Computed values

Q: What does r2SCAN give for zinc oxide (No. 186)?
A: The electronic dielectric constant is 4.44, the ionic part of the relative permittivity is 4.74, the refractive index (RI) is 2.11, the double refraction is 0.007, the below-bandgap Fresnel reflectance is 0.127 and the optical polarizability is 3.01 Å³ per formula unit.
As measured, ZnO (wurtzite, P63mc) has an electronic permittivity of 3.7 (298 K). As measured, ZnO (zincite, P63mc) has a refractive index of 2.013 (at 589 nm) and a size of the birefringence of 0.016 (at 589 nm, uniaxial positive).

Q: What does r2SCAN give for zircon-type thorium germanate?
A: The electronic dielectric constant is 3.72, the ionic part of the relative permittivity is 9.95, the refractive index (RI) is 1.93, the double refraction is 0.078, the below-bandgap Fresnel reflectance is 0.101 and the optical polarizability is 9.80 Å³ per formula unit.
In the lab, it shows a refractive index of 1.954 (at 589 nm, along c, polarizing microscope).

Q: What does r2SCAN and r2SCAN+rVV10 give for MgBeTe2 (No. 31)?
A: The electronic dielectric constant is 5.95, the ionic part of the relative permittivity is 2.09, the refractive index (RI) is 2.44, the double refraction is 0.017, the below-bandgap Fresnel reflectance is 0.175 and the optical polarizability is 16.3 Å³ per formula unit.

Q: What does HSE06 give for BaSrZn2O2Se2 (No. 156)?
A: The electronic dielectric constant is 4.65, the refractive index (RI) is 2.16, the double refraction is 0.218, the below-bandgap Fresnel reflectance is 0.134 and the optical polarizability is 22.9 Å³ per formula unit.

Q: What does HSE06 give for TlFeBr3 (Pnma)?
A: The electronic dielectric constant is 4.57, the refractive index (RI) is 2.14, the double refraction is 0.015, the below-bandgap Fresnel reflectance is 0.132 and the optical polarizability is 17.9 Å³ per formula unit.

Task: estimate the r2SCAN+U and HSE06 result for LaV(PO4)2 (C2).
Answer: electronic dielectric constant 3.15, ionic part of the relative permittivity 8.86, refractive index (RI) 1.77, double refraction 0.062, below-bandgap Fresnel reflectance 0.078 and optical polarizability 15.1 Å³ per formula unit

Q: What does HSE06 give for MgZn2BeO4 (I-42m)?
A: The electronic dielectric constant is 3.30, the refractive index (RI) is 1.82, the double refraction is 0.007, the below-bandgap Fresnel reflectance is 0.084 and the optical polarizability is 8.57 Å³ per formula unit.

Q: What does HSE06 give for Hf7ZrO16 (No. 2)?
A: The electronic dielectric constant is 4.30, the refractive index (RI) is 2.07, the double refraction is 0.076, the below-bandgap Fresnel reflectance is 0.122 and the optical polarizability is 34.7 Å³ per formula unit.

Task: estimate the r2SCAN result for Mg2ZnWN4 (No. 121).
Answer: electronic dielectric constant 5.21, ionic part of the relative permittivity 5.05, refractive index (RI) 2.28, double refraction 0.196, below-bandgap Fresnel reflectance 0.153 and optical polarizability 14.1 Å³ per formula unit

Task: estimate the r2SCAN result for monocalcium aluminate (No. 11).
Answer: electronic dielectric constant 3.08, ionic part of the relative permittivity 6.77, refractive index (RI) 1.76, double refraction 0.020, below-bandgap Fresnel reflectance 0.075 and optical polarizability 7.07 Å³ per formula unit
Measurements on CaAl2O4 (P21/c) find a refractive index of 1.643 (at 589 nm, single value) and a size of the birefringence of 0.02 (single crystal, at 589 nm).

Q: What does HSE06 give for CoInTaS3 (No. 11)?
A: The electronic dielectric constant is 12.4, the refractive index (RI) is 3.53, the double refraction is 1.027, the below-bandgap Fresnel reflectance is 0.311 and the optical polarizability is 23.0 Å³ per formula unit.

Task: estimate the HSE06 result for A-site-ordered spinel CuGaCr4S8.
Answer: electronic dielectric constant 8.16, refractive index (RI) 2.86, double refraction 0.000, below-bandgap Fresnel reflectance 0.232 and optical polarizability 41.3 Å³ per formula unit

Q: What does r2SCAN give for Ba3Ga2ZrO8 (No. 164) (remark: has imaginary modes)?
A: The electronic dielectric constant is 3.86, the refractive index (RI) is 1.96, the double refraction is 0.071, the below-bandgap Fresnel reflectance is 0.106, the optical polarizability is 25.6 Å³ per formula unit and the wavenumber of the highest-lying longitudinal polar phonon is 821 cm^-1.

Q: What does r2SCAN give for Ca2La2MgTi3O12 (No. 1)?
A: The electronic dielectric constant is 5.08, the ionic part of the relative permittivity is 108, the refractive index (RI) is 2.25, the double refraction is 0.036, the below-bandgap Fresnel reflectance is 0.148 and the optical polarizability is 32.3 Å³ per formula unit.

Q: What does HSE06 give for Sr2InOsO6 (No. 14)?
A: The electronic dielectric constant is 4.59, the refractive index (RI) is 2.14, the double refraction is 0.010, the below-bandgap Fresnel reflectance is 0.132 and the optical polarizability is 17.1 Å³ per formula unit.

Task: estimate the HSE06 result for CsLuW2O8 (No. 13).
Answer: electronic dielectric constant 3.54, refractive index (RI) 1.88, double refraction 0.148, below-bandgap Fresnel reflectance 0.093 and optical polarizability 19.6 Å³ per formula unit